DFT results

DFT (PBEsol) predicts that GeSi7 (space group P-4m2, #115) (-1.5% strain applied along the [001] axis) has a total energy per atom referenced to zero strain of 1.663 meV/atom and an axial stress under uniaxial loading (tensile positive) of -1.723 GPa.
r2SCAN meta-GGA gives NiCoGe2Si2 (space group R3m, #160) a c-axis resistivity scaling figure of merit (ρ_0λ) of 16.58 10⁻¹⁶ Ω m².
r2SCAN meta-GGA gives ZrMo2O8 (space group Pmn2_1, #31) (+2% strain applied along the [001] axis) an atomic volume of 18.3 A^3/atom. As measured, unstrained ZrMo2O8 (Pmn21) has a volume of 17.87 Å³/atom (diffraction).
PET-OMat-S (machine-learned potential) predicts that B5NAs4 (space group Imm2, #44) (remark: without LO-TO splitting) has a highest optical phonon frequency at Γ of 894 cm-1.
vdW-DF-C09 predicts that InCu3 (space group P-6m2, #187) has an average Fermi velocity of 9.074 10⁵ m/s.
MS-PBEl gives W2CoIr3 (space group R-3m) (remark: not the ground state) an atomic volume of 14.3 A^3/atom.
DFT (PBEsol) gives ZrNb3C2N2 (space group Pmmm, #47) an atomic volume of 11.1 A^3/atom.
r2SCAN meta-GGA gives LaCu4Pd (space group F-43m, #216) an atomic volume of 15.4 A^3/atom.
DFT (PBEsol) gives Pt3Ni2Au (space group P4/mmm, #123) (P = 10 GPa) a relative change in volume ΔV/V_0 of -3.722 %.
HSE06 hybrid DFT predicts that NiAs-type AlAs (space group P6_3/mmc, #194) has a D(E) averaged from about 0.2 eV below to about 0.2 eV above E_F of 0.130 states/eV per atom.
HSE06 hybrid DFT predicts that CsBaBr3 (space group Pnma) (on the lattice of CsPbBr3) has a ⟨d_NN⟩ of 3.229 Å and a Ba-site bond length averaged over the 6 nearest neighbours of 3.178 Å.
SCAN+rVV10 predicts that Sr4ZnAl (space group P4/mmm) has a formation energy from the elements of -0.12 eV/atom.
r2SCAN meta-GGA predicts that cubic YOF (space group F-43m, #216) has an atomic volume of 13.0 A^3/atom. In experiments on YOF (R-3m), the volume is 13.10 Å³/atom (diffraction).
r2SCAN meta-GGA predicts that Pb2Ge3 (space group C2/m, #12) has a mass density of 7.054 g/cc, a ⟨d_NN⟩ of 2.574 Å, a cell length a of 14.35 Å, a b-axis length of 4.381 Å, a length of lattice vector c of 10.75 Å and a cell angle beta (conventional cell) of 118.3 °.
DFT (PBEsol) gives K2NiF4-type Ca2SiO4 (+2.4% strain applied along the [110] axis) a total energy per atom referenced to zero strain of 5.147 meV/atom and an axial stress under uniaxial loading (tensile positive) of 6.385 GPa.
r2SCAN meta-GGA predicts that HgZnTe2 (space group P-4m2, #115) has a softest optical mode frequency at q = 0 (negative if unstable) of 16.01 cm-1.